formula	space group	case	functional	remark	theoretical band gap [eV]	lab value
Co3Ni3Cu	P63/m	-	PBEsol+DMFT	-	0.0	-
Cs4TeHI	I4mm	(100) surface, 5.6 Å film	WC	doubtful	2.7	-
CsKTi2O12I2	C2, No. 5	-	LDA	-	1.9	-
Na (elemental sodium)	Im-3m, No. 229	(111) surface plane, 19.3 Å thick film	HSE06	-	0.0	bulk Na (bcc, Im-3m): band gap = 0 eV (a metal, no gap)
Sc4HfCu5 (110)	P4/mmm, No. 123	9.0 Å thick film	PBEsol	-	0.0	-
Cs2Pb2I3Br3	Pmc2_1, No. 26	-	HSE12s	-	3.4	Cs2Pb2I3Br3 (alloy, Pnma): band gap = 2.17 eV (film, 295 K, optical absorption)
KPF6	R-3	(11-20) surface, 3.7 Å film	vdW-DF-cx	-	7.7	-
Sc2Rh4Pt2B (101)	I4/mmm, No. 139	13.8 Å thick film	HSE06	-	0.0	-
Y5Sc3P8	R-3m, No. 166	-	PBEsol	-	0.0	-
Ti4Mo3 (0001)	R-3m, No. 166	12.8 Å thick film	PBEsol	-	0.0	-
Au2Ag2SnBi	I4mm	(100) surface, 4.1 Å film	HSE06	-	0.0	-
SnPtO4	C2/m, No. 12	freestanding sheet, 2-layer-thick film	HSE06+D3	-	3.9	-